{"formula": "trigonal S2Te", "sg": "P-3m1, trigonal", "case": "under biaxial strain of +1.5% in the (0001) plane", "xc": "rev-vdW-DF2", "computed band gap [eV]": 0.00}
{"formula": "triclinic Cl6PdS2", "sg": "P-1, triclinic", "xc": "rVV10", "lowest optical phonon at the zone centre (negative if imaginary) [cm⁻¹]": 56.52}
{"formula": "YSc2InN4", "sg": "I4/mmm", "case": "+1% uniaxial strain along [110]", "xc": "hybrid DFT (HSE06)", "computed smallest direct gap [eV]": 1.743}
{"formula": "tetragonal ordered Mg0.2Cd0.8Se", "sg": "I-4, tetragonal", "xc": "PET-OMAD-S (machine-learned potential)", "elastic constant C44 [GPa]": 20.55, "Poisson's ratio (Hill average)": 0.371, "longitudinal speed of sound in a polycrystal [km/s]": 3.614, "transverse speed of sound in a polycrystal [km/s]": 1.639, "elastic Debye temperature [K]": 181.7}
{"formula": "CsLiHgSe2", "sg": "I-4m2", "xc": "DFT (r2SCAN)", "mean electron effective mass [electron masses]": 0.19}
{"formula": "TiRhPtAl", "sg": "I-4m2", "case": "on the lattice of TiCoPtAl", "xc": "DFT (PBEsol)", "remark": "doubtful: the average over energy may be far from the value at the Fermi level itself, and can even change the other way", "density of states within about 0.2 eV of the Fermi level [states/eV per atom]": 0.453}
{"formula": "monoclinic AlAs2B3Sb2", "sg": "Cm, monoclinic", "xc": "hybrid DFT (HSE06)", "computed band gap [eV]": 0.33}
{"formula": "KAg3ZrSe4", "sg": "P-43m", "xc": "HISS", "lowest optical phonon at the zone centre (negative if imaginary) [cm⁻¹]": 39.42}
{"formula": "cubic KSbSr", "sg": "F-43m, cubic", "xc": "PET-OMat-S (machine-learned potential)", "volume [Å³ per atom]": 43.4}
{"formula": "tetragonal Cu2O2Sr", "sg": "I4_1/amd, tetragonal", "case": "under biaxial strain of +1% in the (001) plane", "xc": "DFT (PBEsol)", "remark": "without LO-TO splitting", "highest zone-center phonon frequency [cm⁻¹]": 611}
{"formula": "cubic Mn2PtSn", "sg": "F-43m, cubic", "xc": "WC", "remark": "not the ground state", "net magnetic moment [μB per atom]": 1.89}
{"formula": "YRh3Al2", "sg": "P6/mmm", "case": "on the lattice of YCu3Al2", "xc": "optB88-vdW", "density of states within about 0.2 eV of the Fermi level [states/eV per atom]": 0.622}
{"formula": "KNa2VSe4", "sg": "I-42m", "xc": "WC", "volume [Å³ per atom]": 28.7}
{"formula": "L21 AlCo2Ta", "case": "uniaxial strain ∥ [110]: -2.25%, transverse dimensions constant", "xc": "DFT (r2SCAN)", "lowest optical phonon at the zone centre (negative if imaginary) [cm⁻¹]": 206.9}
{"formula": "ScBi3Se4Te2", "sg": "Cm", "xc": "r2SCAN+D3(BJ)", "density [g/cm³]": 6.878, "mean distance to the nearest neighbour [Å]": 2.827, "lattice constant a [Å]": 20.01, "lattice constant b [Å]": 4.128, "lattice constant c [Å]": 7.312, "β of the conventional cell [°]": 96.28}
{"formula": "tetragonal GaInYZr", "sg": "P4mm, tetragonal", "xc": "hybrid DFT (HSE06)", "remark": "doubtful: it includes the strain energy of another functional's geometry", "formation energy [eV per atom]": -0.52}
{"formula": "monoclinic NSr", "sg": "C2/m, monoclinic", "xc": "HISS", "volume [Å³ per atom]": 21.5}
{"formula": "rhombohedral Ca2Pt3Sb", "sg": "R-3m, rhombohedral", "xc": "DFT (r2SCAN)", "resistivity times mean free path, ρλ (along c) [10⁻¹⁶ Ω m²]": 9.203}
{"formula": "Al4Se3S3", "sg": "P1", "xc": "DFT (PBEsol)", "formation energy [eV per atom]": -0.93}
{"formula": "3R-AgInO2", "case": "-1% [11-20] uniaxial strain", "xc": "WC", "computed band gap [eV]": 0.25, "lab value": "AgInO2 (R-3m): optical gap = 2.1 eV (from a Tauc plot, at an unstated temperature, by diffuse reflectance, on a powder)"}
{"formula": "Cu3Au-type MnPt3", "case": "(110) in-plane biaxial strain of +1.6%, no out-of-plane cell relaxation", "xc": "PET-OMat-S (machine-learned potential)", "remark": "without LO-TO splitting", "highest zone-center phonon frequency [cm⁻¹]": 184}
{"formula": "trigonal Au2GaHgZn", "sg": "P3m1, trigonal", "xc": "PBEsol+D3(BJ)", "density of states within about 0.2 eV of the Fermi level [states/eV per atom]": 0.275}
{"formula": "LiLa2CuO2S2", "sg": "P-4m2", "case": "-0.8% biaxial strain in the (100) plane", "xc": "hybrid DFT (HSE06)", "computed band gap [eV]": 3.33}
{"formula": "trigonal Ga2Ir2MgY", "sg": "P-3m1, trigonal", "xc": "rev-vdW-DF2", "volume [Å³ per atom]": 17.6}